First-principles data

| formula | space group | system | theory | remark | result | expt. |
|---|---|---|---|---|---|---|
| BaMgSnAs2 | Cmc21 | (100) surface, 6.8 Å film | HSE | - | calculated band gap 0.00 eV | - |
| rhombohedral NaN$_3$ | - | - | GGA-PBEsol | - | volume 14.6 Å³/atom | - |
| BaAgF$_5$ | P-1 | (010) surface plane, thickness t = 13.5 Å | AM05 | - | ionization energy 7.54 eV | - |
| Hf$_2$Bi$_3$Sb$_3$ | Cm | - | PET-OMat-S (machine-learned potential) | - | shear modulus (Hill average) 24.27 GPa; Young's modulus (Hill average) 64.70 GPa; highest zone-centre vibration of the computed cell 141.8 cm⁻¹; energy of mixing from HfBi3 and HfSb3 in the Cmcm structure 7.375 meV/atom; Poisson's ratio (Hill average) 0.333; longitudinal speed of sound in a polycrystal 3.052 km/s | - |
| Ag$_4$Al$_3$ | Cm | (010) surface plane, thickness t = 7.4 Å | mBEEF | doubtful: it includes the strain energy of another functional's geometry | surface energy 0.90 J/m2 | - |
| Hf2Ge | I4/mcm | Fe substituting for Ge, 1 in 8 | r²SCAN | - | substitution energy 3.01 eV | - |
| Zn7S4Te3 | R3m | - | HSE | - | calculated widest gap near the Fermi level 1.108 eV; calculated gap between filled and empty levels 1.108 eV | - |
| AgGa2Se4 | P-42m | neutral O interstitial, 28-atom cell | r²SCAN | - | density of states within about 0.4 eV of the Fermi level 0.300 states/eV per atom | - |
| KHS | Cmcm | - | HSE | - | calculated widest gap near the Fermi level 4.280 eV; calculated gap between filled and empty levels 4.280 eV | - |
| In$_3$NAsSb | Cm | - | DFT-LDA | - | density of states within about 0.4 eV of the Fermi level 0.140 states/eV per atom | - |
| tetragonal ZnV$_2$O$_4$ | - | Ru at the vanadium position ($\mathrm{Ru_{V}}$), 1 of 8 replaced | GGA-PBEsol | - | substitution energy 3.83 eV | - |
| Zr$_6$Ru$_5$Pd | Immm | - | HISS | - | density of states within about 0.4 eV of the Fermi level 0.422 states/eV per atom | - |
| Sc$_2$As | P4/nmm | - | GGA-PBEsol | without LO-TO splitting | highest zone-center phonon frequency 299 cm-1 | - |
| NbMoN | P4/nmm | - | PET-OMat-S (machine-learned potential) | - | bulk modulus 279 GPa | - |
| Ti$_5$TaRu$_6$ | Immm | (001) surface plane, thickness t = 13.0 Å | GGA-PBEsol | - | surface energy 2.75 J/m2 | - |
| ordered LaZnAl$_{0.25}$In$_{0.75}$ | Pm | - | r²SCAN | - | density 6.618 g/cm³; mean distance to the nearest neighbour 2.872 Å; lattice constant a 7.811 Å; lattice constant b 4.764 Å; lattice constant c 8.016 Å; β of the conventional cell 90.46 ° | - |
| Pd$_8$Cu$_2$In | C2/m | (001) surface plane, thickness t = 11.8 Å | r²SCAN | - | work function 4.72 eV | - |
| BaAlAsPO$_8$ | P3m1 | - | GGA-PBEsol | - | bulk modulus 76 GPa | - |
| MgYPt$_2$Si$_2$ | P-3m1 | - | MACE-MPA-0 (machine-learned potential) | - | lowest optical phonon at the zone centre (negative if imaginary) 56.73 cm⁻¹ | - |
| YCo2BGe | I4mm | (100) surface, 7.4 Å film | r²SCAN | - | surface energy 2.12 J/m2 | - |
| Zr2RuZn | P4/mmm | - | PET-MAD-S 1.6 (machine-learned potential) | - | volume 17.9 Å³/atom | - |
| InGa2AsSb2 | Pm | Se substituting for As (next to 4 Ga), 1 in 4 | HSE | - | calculated gap between filled and empty levels 0.000 eV | - |
| ordered Ta$_{0.5}$Nb$_{0.5}$NiSi | Pmn2$_1$ | - | TM | - | density of states within about 0.4 eV of the Fermi level 0.589 states/eV per atom | - |
| HgZn$_2$S$_3$ | - | (11-20) slab, ~8 Å thick, indexed on the ordered crystal's axes, outermost S replaced by Te | r²SCAN | - | electron affinity 3.76 eV | - |
| Nb$_2$MoAl$_2$ | P-1 | - | PET-OMAD-S (machine-learned potential) | - | volume 16.1 Å³/atom | - |
| Li6UO6 | R-3m | (10-11) surface, 5.2 Å film | HSE | - | surface energy 0.48 J/m2 | - |
| MoRh$_4$ | I4/m | (110) surface plane, thickness t = 12.8 Å | HSE12 | - | work function 4.47 eV | - |
| NiCu$_2$Sn$_4$ | C2/m | - | DFT-LDA | - | volume 18.1 Å³/atom | - |
| TaWS$_3$Se | P1 | In at the Ta position (InTa) (next to 6 S), 1 of 4 replaced | HISS | doubtful: the cells may differ in a second way, such as a distortion that only some of them made, so their differences needn't come from the stated change | density of states within about 0.4 eV of the Fermi level 0.220 states/eV per atom | - |
| ordered In$_{1.5}$Al$_{0.5}$NP | P3m1 | - | r²SCAN | - | density of states within about 0.4 eV of the Fermi level 0.061 states/eV per atom | - |
| MoRh$_2$Zn | P4/mmm | - | TM | doubtful: it includes the strain energy of another functional's geometry | formation energy -0.32 eV/atom | - |
| InGaN2 | Pc | O substituting for N (site 3 of 4), 1 in 16 | HSE | - | calculated widest gap near the Fermi level 1.270 eV; calculated gap between filled and empty levels 0.000 eV | In0.5Ga0.5N (alloy, wurtzite, P63mc): band gap 1.75 eV (film, 295 K, optical absorption) |